First-principles data

GGA-PBEsol run on layered CrLiO2, without spin polarization finished: lattice constant a = 2.694 Å, lattice constant c = 14.96 Å, density = 4.818 g/cm³, mean distance to the nearest neighbour = 1.979 Å [experiment: CrLiO2 (layered, R-3m): a = 2.896, c = 14.34 Å]
HSE06+D3 run on Xe in P6_3/mmc, #194 finished: lattice constant a = 4.675 Å, lattice constant c = 7.642 Å, density = 3.015 g/cm³, mean distance to the nearest neighbour = 4.675 Å, shortest distance from Xe to its first shell of neighbours = 4.675 Å, longest distance from Xe to its first shell of neighbours = 4.678 Å [experiment: Xe (P63/mmc): a = 4.34 Å (film, 26 K); Xe (solid, Fm-3m): density 3.77 g/cm³ (solidified gas)]
r²SCAN run on Cd2Sn2SiO8 in C2/m, at 10 GPa finished: lattice constant a = 13.15 Å, lattice constant b = 3.078 Å, lattice constant c = 9.410 Å, density = 6.770 g/cm³, mean distance to the nearest neighbour = 1.913 Å, shortest distance from Sn to its first shell of neighbours = 1.935 Å
GGA-PBEsol run on Co2FeGe in P4/mmm, #123, (001) biaxial strain, ε = +1.6% finished: lattice constant a = 3.993 Å, lattice constant c = 2.867 Å, density = 8.948 g/cm³, mean distance to the nearest neighbour = 2.458 Å, shortest distance from Ge to its first shell of neighbours = 2.458 Å, longest distance from Ge to its first shell of neighbours = 2.458 Å
r²SCAN run on Au6NiPd in I4/mmm, #139 finished: lattice constant a = 4.101 Å, lattice constant c = 15.58 Å, density = 17.07 g/cm³, mean distance to the nearest neighbour = 2.779 Å, shortest distance from Au to its first shell of neighbours = 2.739 Å, longest distance from Au to its first shell of neighbours = 2.927 Å
rVV10 run on C34H26 in P-1, #2, P = 1.5 GPa finished: lattice constant a = 6.176 Å, lattice constant b = 7.699 Å, lattice constant c = 11.16 Å, density = 1.398 g/cm³, mean distance to the nearest neighbour = 1.131 Å, shortest distance from H to its first shell of neighbours = 1.087 Å
GGA-PBEsol run on Fe3MnY2Ge4 in C222, #21 finished: lattice constant a = 5.524 Å, lattice constant b = 10.32 Å, lattice constant c = 5.497 Å, density = 7.317 g/cm³, mean distance to the nearest neighbour = 2.471 Å
r²SCAN run on TiScSrBaO6 in F-43m, #216 finished: lattice constant a = 8.091 Å, density = 5.189 g/cm³, mean distance to the nearest neighbour = 2.152 Å
r²SCAN run on Sb2Te3 in R-3c, #167 finished: lattice constant a = 7.679 Å, lattice constant c = 21.29 Å, density = 5.739 g/cm³, mean distance to the nearest neighbour = 3.023 Å [experiment: Sb2Te3 (R-3m): density 6.5 g/cm³ (300 K)]
GGA-PBEsol run on perovskite MnTlF3 finished: lattice constant a = 4.207 Å, density = 7.056 g/cm³, mean distance to the nearest neighbour = 2.278 Å, shortest distance from Tl to its first shell of neighbours = 2.975 Å, longest distance from Tl to its first shell of neighbours = 2.975 Å [experiment: a = 4.251 Å (cubic perovskite, single crystal, 298 K), density 6.79 g/cm³ (cubic perovskite)]
HSE run on PbBa2S3 in P-3m1, #164, P-3m1 atomic arrangement with 33% mixed pairs finished: lattice constant a = 4.435 Å, lattice constant c = 10.81 Å, density = 5.214 g/cm³, mean distance to the nearest neighbour = 3.112 Å
r²SCAN run on Ga2InTeSe2, two-dimensional structure, uniaxial strain ε_yy = +2%, y in-plane and ⊥ shortest lattice vector finished: lattice constant a = 3.936 Å, lattice constant b = 20.98 Å, mean distance to the nearest neighbour = 2.545 Å, height between the outermost atoms = 5.281 Å, shortest distance from Te to its first shell of neighbours = 2.639 Å, longest distance from Te to its first shell of neighbours = 2.807 Å
r²SCAN+D3(BJ) run on C8H10P2 in P21/c finished: lattice constant a = 6.467 Å, lattice constant b = 7.733 Å, lattice constant c = 9.601 Å, density = 1.270 g/cm³, mean distance to the nearest neighbour = 1.175 Å, β of the conventional cell = 113.7 °
HSE run on HfCa3Sr3O8 in C2/m, #12 finished: lattice constant a = 9.847 Å, lattice constant b = 9.855 Å, lattice constant c = 6.904 Å, density = 4.780 g/cm³, mean distance to the nearest neighbour = 2.288 Å, β of the conventional cell = 134.3 °
GGA-PBEsol run on FeGa4Al in I4/mcm, +1% uniaxial strain along [110] finished: lattice constant a = 6.230 Å, lattice constant c = 9.477 Å, density = 6.533 g/cm³, mean distance to the nearest neighbour = 2.493 Å, shortest distance from Al to its first shell of neighbours = 2.369 Å, longest distance from Al to its first shell of neighbours = 2.369 Å
r²SCAN run on CuZn7O8 in P4/mmm, #123, (110) biaxial strain, ε = -2% finished: lattice constant a = 4.276 Å, lattice constant c = 8.296 Å, density = 7.112 g/cm³, mean distance to the nearest neighbour = 2.067 Å, shortest distance from Cu to its first shell of neighbours = 2.047 Å, longest distance from Cu to its first shell of neighbours = 2.138 Å